Computed values

When In3Te2S (space group I4/mmm) (at 6 GPa) is calculated with PBEsol, the volume is 24.5 Å³/atom.

We ran PBEsol on Ga₃Al₂As₄Sb (space group R3m) (biaxially strained by +0.8% in the (0001) plane) and found that its strain normal to the (0001) plane is -0.391 %.

When high quartz (SiO₂) is calculated with non-SCC DFTB (tight binding) (remark: without LO-TO splitting), the highest zone-center phonon frequency is 1211 cm-1. In experiments on SiO2 (P42/mnm), the highest zone-centre phonon is 966.2 cm⁻¹ (Raman).

When NiAs-type AlP (space group P63/mmc) (+1% biaxial strain in the (0001) plane) is calculated with PBE, the mean Fermi velocity is 6.415 10⁵ m/s and the mean in-plane stress, positive in tension is 1.839 GPa.

When Hf₂ZrTiO₈ (space group Pmm2) (at a pressure of 1.5 GPa) is calculated with r2SCAN, the volume is 10.7 Å³/atom.

When Cd₃Se₃O₁₀ (space group P2₁) is calculated with PBEsol, the shortest distance from O to its first shell of neighbours is 1.655 Å and the longest distance from O to its first shell of neighbours is 1.760 Å.

We ran AM05 on M'-YTaO₄ (space group P2/c) (biaxially strained by +0.5% in the (100) plane) and found that its energy relative to the unstrained cell is 0.520 meV/atom and its mean in-plane stress, positive in tension is 1.350 GPa.

We ran PET-MAD-S 1.6 (machine-learned potential) on Ca₃PSb (space group Pmm2) (biaxially strained by -0.75% in the (010) plane) and found that its lowest optical phonon at the zone centre (negative if imaginary) is 73.04 cm⁻¹.

When W3Mo5N8 (space group Pmm2) (Pmm2 order with 31% unlike pairs) is calculated with AM05 (remark: doubtful: it includes the strain energy of another functional's geometry), the energy relative to the Pm order is -34.84 meV/atom.

When AuSn2 (space group Fm-3m) (on the lattice of AuGa2) is calculated with PW91+SOC, the density of states within about 0.2 eV of the Fermi level is 0.465 states/eV per atom.

When tetragonal perovskite BaTiO₃ is calculated with PBE, the energy relative to the Amm2 structure is 2.46 meV/atom.

We ran PBEsol on Fe2Co3Cu3 (space group P4mm) and found that its density of states within about 0.2 eV of the Fermi level is 0.821 states/eV per atom, its spin polarisation near the Fermi level is -56.19 % and its largest spin moment on one atom is 2.642 μB.

We ran PBEsol on AgCu2Al3 (space group Fmm2) (-0.8% biaxial strain in the (001) plane) and found that its volume is 14.5 Å³/atom.

When Mg₆SSe₅ (space group R3) is calculated with r2SCAN, the elastic Debye temperature is 272.8 K.

When ordered CdSe₀.₅Te₀.₅ (space group Pmn2₁) is calculated with PBEsol+D3, the hole mass (harmonic mean over directions) is 0.168 m_e.

When ordered Ge₀.₂₅Si₀.₇₅O₂ (space group C2) (at a pressure of 4 GPa) is calculated with SevenNet-l3i5 (machine-learned potential), the lowest optical phonon at the zone centre (negative if imaginary) is 78.21 cm⁻¹.

When BiScO₃ (space group P4mm) (at a pressure of 5 GPa) is calculated with r2SCAN, the lowest optical phonon at the zone centre (negative if imaginary) is -112.8 cm⁻¹, the mean electronic relative permittivity is 5.654, the long-wavelength refractive index (mean over directions) is 2.378 and the birefringence (extraordinary less ordinary index) is -0.227.

We ran PBEsol on Ba₂Fe₄P₃Br₃ (space group Amm2) (ε = +3% along [100], all other strain components zero) and found that its mean distance to the nearest neighbour is 2.482 Å, its shortest distance from P to its first shell of neighbours is 2.242 Å and its longest distance from P to its first shell of neighbours is 2.320 Å.

When TiPd2NiSi4 (space group Pm) is calculated with MACE-MPA-0 (machine-learned potential), the lowest optical phonon at the zone centre (negative if imaginary) is 81.11 cm⁻¹.

We ran HSE06@PBE on In2Al3NP4 (space group Cm) and found that its calculated smallest direct gap is 1.487 eV.

When epsilon-TaN (space group P-62m) (biaxially strained by +2% in the (0001) plane) is calculated with r2SCAN, the calculated band gap is 0.00 eV. In the lab, unstrained TaN (ε, hexagonal, P-62m) shows a band gap of 0 eV (a metal, no gap).

We ran PBEsol on RuRhAl₂ (space group P2/m) (chemically ordered, P4/mmm) (remark: doubtful: it includes the strain energy of another functional's geometry) and found that its energy relative to the Pm order is 3.279 meV/atom.

We ran PBEsol on Pt₃Hg (space group Pm-3m) (biaxially strained by -0.8% in the (111) plane) and found that its lowest optical phonon at the zone centre (negative if imaginary) is 101.8 cm⁻¹.

We ran PBEsol on Ti₂HfCN₂ (space group P3m1) and found that its lattice constant a is 3.082 Å, its lattice constant c is 7.485 Å, its density is 8.476 g/cm³ and its mean distance to the nearest neighbour is 2.152 Å.

When TiAl (space group P-6m2) (at a pressure of 4 GPa) is calculated with MEAM (force field), the volume is 16.3 Å³/atom.

When Sc₂LuAlO₆ (space group P-6m2) (at a pressure of 16 GPa) is calculated with LDA, the lattice constant a is 3.326 Å, the lattice constant c is 11.24 Å, the density is 5.981 g/cm³, the mean distance to the nearest neighbour is 1.946 Å and the mean distance from the Lu site to its 5 nearest neighbours is 2.001 Å.

When KSn₂Cl₅ (space group I4/mcm) (at a pressure of 2 GPa) is calculated with LDA, the hole mass (harmonic mean over directions) is 1.009 m_e.

When B2 CaPd is calculated with PBEsol, the density of states within about 0.2 eV of the Fermi level is 0.387 states/eV per atom, the shear modulus (Hill average) is 21.21 GPa, the Young's modulus (Hill average) is 57.20 GPa, the elastic constant C11 is 79.28 GPa, the elastic constant C12 is 54.78 GPa and the elastic constant C44 is 30.63 GPa.

We ran r²SCAN+D4 on In2SeS (space group P-6m2) and found that its hole mass (harmonic mean over directions) is 0.293 m_e, its shear modulus (Hill average) is 15.03 GPa, its Young's modulus (Hill average) is 38.05 GPa, its elastic constant C11 is 74.21 GPa and its elastic constant C12 is 24.70 GPa.

When Ag₃ScF₂Cl₄ (space group I4/mmm) is calculated with r2SCAN, the mean electron effective mass is 0.59 m_e.

When Ga₆P₅As (space group Cm) is calculated with PET-OMAD-S (machine-learned potential), the shear modulus (Hill average) is 43.97 GPa, the Young's modulus (Hill average) is 110.5 GPa, the Poisson's ratio (Hill average) is 0.256, the Vickers hardness (empirical estimate) is 6.640 GPa, the longitudinal speed of sound in a polycrystal is 5.538 km/s and the transverse speed of sound in a polycrystal is 3.171 km/s.

When stannite Cu₂HgSnSe₄ (space group I-42m) (uniaxial strain ε = +1.5% along [001]) is calculated with PBEsol (remark: doubtful), the uniaxial stress, positive in tension is 0.414 GPa.